{"formula": "rhombohedral barium titanate", "sg": "R3m", "case": "+3% biaxial strain in the (10-10) plane", "measured": "unstrained BaTiO3 (R3m): highest zone-centre phonon = 522 cm⁻¹ (single crystal, Raman scattering)", "xc": "r²SCAN", "remark": "without LO-TO splitting", "highest zone-center phonon [cm⁻¹]": 574}
{"formula": "NaLiSrSiO4", "sg": "I-4", "xc": "optB88-vdW", "theoretical band gap [eV]": 4.66}
{"formula": "MoV5", "sg": "Cmmm", "xc": "r²SCAN", "volume [Å³ per atom]": 13.6}
{"formula": "InAl3P4", "sg": "P-4m2", "case": "at 2 GPa", "xc": "PBEsol", "remark": "without LO-TO splitting", "highest zone-center phonon [cm⁻¹]": 461}
{"formula": "AlBN2", "sg": "Cm", "case": "+1% biaxial strain in the (100) plane, other dimensions held", "xc": "HSE06", "theoretical band gap [eV]": 4.15}
{"formula": "VMn2Zn", "sg": "P4/mmm", "xc": "mBEEF", "remark": "doubtful", "density of states within about 0.4 eV of the Fermi level [states/eV per atom]": 0.464, "spin polarisation near the Fermi level [%]": -7.19, "largest spin moment on one atom [μB]": 3.536}
{"formula": "NbRuCo2", "sg": "P4/mmm", "case": "+1.5% shear strain between [001] and [110]", "xc": "SCAN+rVV10", "density of states within about 0.2 eV of the Fermi level [states/eV per atom]": 0.857, "mean Fermi velocity [10⁵ m/s]": 3.620, "energy relative to the unstrained cell [meV/atom]": 1.528, "shear stress [GPa]": 2.761}
{"formula": "Sr2CdO2Br2", "sg": "C2/m", "xc": "r²SCAN", "formation energy [eV per atom]": -2.35}
{"formula": "Sn3GeC4", "sg": "Amm2", "xc": "r²SCAN", "volume [Å³ per atom]": 15.7}
{"formula": "Mg2LuAs2", "sg": "P-3m1", "xc": "r²SCAN", "elastic constant C33 [GPa]": 121.1, "elastic constant C44 [GPa]": 56.28, "Poisson's ratio (Hill average)": 0.268, "longitudinal speed of sound in a polycrystal [km/s]": 4.671, "transverse speed of sound in a polycrystal [km/s]": 2.631, "elastic Debye temperature [K]": 313.5}
{"formula": "InGa2Ge", "sg": "Pmmm", "xc": "r²SCAN+SOC", "remark": "doubtful: the k-mesh, or the interpolation on it, may be too coarse", "density of states within about 0.2 eV of the Fermi level [states/eV per atom]": 0.409, "mean Fermi velocity [10⁵ m/s]": 9.572}
{"formula": "ZnAlAsSe", "sg": "R3m", "case": "-0.5% biaxial strain in the (0001) plane", "xc": "evGW0@PBEsol", "theoretical smallest direct gap [eV]": 2.554}
{"formula": "ZrNbV2Ge2", "sg": "P4mm", "xc": "PET-OMAD-S (machine-learned potential)", "volume [Å³ per atom]": 15.7}
{"formula": "BaMg2Pb3S6", "sg": "C2/m", "xc": "MACE-MPA-0+D3(BJ) (machine-learned potential)", "lowest optical phonon at the zone centre (negative if imaginary) [cm⁻¹]": 35.71}
{"formula": "cubic BaSnO3", "sg": "Pm-3m", "measured": "a = 4.116 Å (cubic), density = 7.24 g/cm³ (cubic, 298 K)", "xc": "r²SCAN", "lattice constant a [Å]": 4.131, "density [g/cm³]": 7.160, "mean distance to the nearest neighbour [Å]": 2.237, "mean distance from Sn to its 6 nearest neighbours [Å]": 2.066}
{"formula": "TiCrNiAl", "sg": "F-43m", "case": "+1.2% uniaxial strain along [001]", "xc": "MACE-MPA-0 (machine-learned potential)", "energy relative to the unstrained cell [meV/atom]": 0.835, "uniaxial stress, positive in tension [GPa]": 1.605}
{"formula": "CsRbOsO4", "sg": "I-4", "xc": "LDA", "remark": "doubtful: it includes the strain energy of another functional's geometry", "formation energy [eV per atom]": -1.54}
{"formula": "ScNbS4", "sg": "P2/c", "xc": "PBEsol", "formation energy [eV per atom]": -1.23}
{"formula": "ScAlCl6", "sg": "C2", "xc": "HSE06+D3", "theoretical smallest direct gap [eV]": 5.451}
{"formula": "BeZnSe2", "sg": "Pmc2_1", "xc": "r²SCAN", "energy relative to the Pmn21 structure [meV/atom]": 2.94}
{"formula": "Cs3RbBr4", "sg": "Cmmm", "xc": "PBEsol", "static dielectric constant": 5.8}
{"formula": "ZrSnO4", "sg": "Cmmm", "case": "at 4 GPa", "xc": "HISS", "lowest optical phonon at the zone centre (negative if imaginary) [cm⁻¹]": 122.4}
{"formula": "GaCl2Br", "sg": "C2/m", "case": "at 4.5 GPa", "xc": "HSE06+D3", "remark": "without LO-TO splitting", "highest zone-center phonon [cm⁻¹]": 452}
{"formula": "WPt", "sg": "Pmma", "xc": "r²SCAN", "bulk modulus [GPa]": 322}